Crystal	Symmetry	Case	Theory	Remark	Theoretical minimum direct energy gap [eV]	experiment
wurtzite AlAs	-	-	GW (G0W0 from LDA)	-	2.319	AlAs (zincblende, F-43m): smallest direct gap 3.03 eV (300 K, excitonic gap, photoluminescence)
Cd3Mg3S5Te	P3m1, trigonal	+2.25% shear strain between [0001] and [1-100]	PBE0@PBE	-	1.688	-
MgPbO2	P4/nmm, tetragonal	-1.6% uniaxial strain along [001]	PBE+D3	-	1.812	-
SrAl2TiO6	R32	at 1.5 GPa	DFT-PBEsol	-	1.953	-
Ag6Cl5I	Cmmm, orthorhombic	-	HSE03	-	3.663	-
3R-MoS2	-	at 1.5 GPa	GW (G0W0 from PBE)	-	2.310	-
SnO	Cmc2_1, orthorhombic	-	HSE06@PBE	-	2.282	SnO (P4/nmm): smallest direct gap 2.27 eV
β-Ga2Se3	Cc	-	WC	-	1.027	band gap 1.98 eV (β, 300 K, electrical)
zincblende GaN	F-43m, cubic	-	DFT (LDA)	-	1.945	band gap 3.3 eV (cubic)
InGa3TeSe3	P3m1, trigonal	+3% uniaxial strain along [11-20], other dimensions held	B3LYP	doubtful: the step to a band edge, which was taken from another method's bands, may not hold here	0.778	-
SrZrN2	R-3m, rhombohedral	-2.4% biaxial strain in the (0001) plane, other dimensions held	BLYP	-	0.812	-
ordered Hf0.5Zr0.5O2	C2/m, monoclinic	+1% biaxial strain in the (010) plane	DFT-PBEsol	-	3.458	-
ordered GaP0.5As0.5	Cm, monoclinic	+1.5% uniaxial strain along [100]	HSE06@PBE	-	1.731	GaP0.5As0.5 (alloy, F-43m): smallest direct gap 2.04 eV (polycrystal, 1e+17 carriers per cm³, 300 K, electroreflectance)
LuAl3O6	R3, rhombohedral	-	HSE06@PBE	-	7.226	-
SnPbSe2	-	sheet	DFT-HSE06	-	1.562	-
argutite (GeO2)	-	-	GW (G0W0 from PBE)	-	3.124	optical gap 5.35 eV (rutile, direct-allowed transition)
Zn6S2Se3Te	P3m1	+3% shear strain between [0001] and [1-100]	HSE06@PBE	-	1.158	-
SnGeSi4	P-1, triclinic	-0.5% uniaxial strain along [010]	DFT-PBEsol	-	0.789	-
LuGaO3	P63/mmc	-2.4% biaxial strain in the (11-20) plane, other dimensions held	DFT-PBE	doubtful	3.141	-
In2GaAlN4	Fmm2, orthorhombic	-	HSE06@PBE	-	1.716	-
AlN	-	-	HSE06@PBE	-	5.356	band gap 6.2 eV (adamantine, 300 K)
CsSnIBr2	P4/mmm	+1% uniaxial strain along [110]	B3LYP	-	1.534	unstrained CsSnIBr2 (alloy, Pm-3m): band gap 1.65 eV (optical absorption onset)
GaSc2N3	P3m1, trigonal	-	DFT (LDA)	-	2.390	-
ordered Sc0.6Ga0.4N	C2/m, monoclinic	-	DFT-HSE06	-	2.709	-
Na3ClI2	P-3m1, trigonal	+3% biaxial strain in the (0001) plane	HSE06@PBE	-	4.271	-
α-WO3	P4/nmm, tetragonal	+1% uniaxial strain along [110]	HSE06@PBE	-	2.193	unstrained WO3 (P21/c): smallest direct gap 3.5 eV (direct optical gap, photoelectrochemical)
rocksalt CsCl	-	at 3 GPa	GW (G0W0 from PBE)	-	7.795	CsCl (CsCl type, Pm-3m) at ambient pressure: band gap 8.3 eV (mostly low-temperature values)
ordered Cd0.5Hg0.5S	P3m1, trigonal	-0.75% biaxial strain in the (0001) plane	GLLB-SC	-	1.042	-
betaII-Li3VO4	-	-	HSEsol	-	5.742	optical gap 3.87 eV (single crystal, UV-visible transmission edge)
Cs2FI	P4/mbm, tetragonal	-	GW (G0W0 from PBE)	-	5.386	-
Sn2Si3Ge5	C2	-3% uniaxial strain along [100]	DFT-HSE06	-	1.390	-
ordered Rb0.4K0.6Cl	C2/m, monoclinic	+2% biaxial strain in the (001) plane	PBE0@PBE	-	7.279	-